NaGa4 (I4/mmm) by r²SCAN => nearest neighbours (Ga–Ga) 2.47 Å, nearest neighbours (Na–Ga) 3.21 Å
Rb2CaBe2S4 (C2/m) by r²SCAN + spin-orbit coupling => r2SCAN gap with the coupling 3.37 eV
Ti5FeNi4 (P4/mmm) by r²SCAN => field gradient Vzz (Fe) -0.01 ×10²¹ V/m²
Hf2Nb2Pd (I4/mmm) by r²SCAN => states at the Fermi level per eV per atom of its element (Hf 5d) 0.70, states at the Fermi level per eV per atom of its element (Nb 4d) 0.95, states at the Fermi level per eV per atom of its element (Pd 4d) 0.15
Fe2Pd5Pt4 (P2/m) by r²SCAN => magnetic moment 0.86 μB/atom
CaCm2Te4 (P2/m) by r²SCAN+rVV10 => electron density of states mass 0.63 m_e, effective density of conduction states at 300 K 1.3e+19 per cm³, distance to the next conduction band of its spin 0.09 eV, hole mass 0.91 m_e, hole density of states mass 1.3 m_e, effective density of valence states at 300 K 3.6e+19 per cm³
Sr6N3BrF2 (P-3m1) by r²SCAN => formation energy -1.88 eV/atom
Ti2TaRh5 (Pbam) by r²SCAN => mean Bader charge (Ti) 1.54 e, mean Bader charge (Ta) 1.48 e, mean Bader charge (Rh) -0.91 e
NdCoAsO (P4/nmm) by HSE (remark: 4f levels left out) => theoretical band gap 0.00 eV [expt.: band gap 0 eV (metallic, no gap)]
NaLiNi2F6 (R3) by r²SCAN+U => magnetic moment 0.00 μB/atom
Ti2MoFe5B2 (P4/mbm), Fe-57 Moessbauer spectrometry by r²SCAN => mean isomer shift against α-iron -0.17 mm/s
ZrTi2H4 (Fd-3m) by r²SCAN => absorption of a small sphere in water (400 to 700 nm) 23 μm²/μm³, absorption of a small sphere in water (700 to 1350 nm) 2.9 μm²/μm³
Sc6SiBi2 (P-62m) by r²SCAN => magnetisation 0.22 T, spin polarisation at Fermi level -15 %
Ti4ZnGa3 (Fmmm) by r²SCAN => reflectance (450 nm) 47 %, reflectance (550 nm) 48 %, reflectance (633 nm) 49 %, reflectance (650 nm) 49 %
Pr2Rh3Si (R-3m) by r²SCAN => mean interband ε2 from 800 to 2500 nm 36
Mn9Co7 (Pm-3m) by r²SCAN => interband ε2 (0.5 eV) 45, interband ε2 (0.75 eV) 40, interband ε2 (1 eV) 31, interband ε2 (1.25 eV) 27, interband ε2 (1.5 eV) 24, interband ε2 (2 eV) 19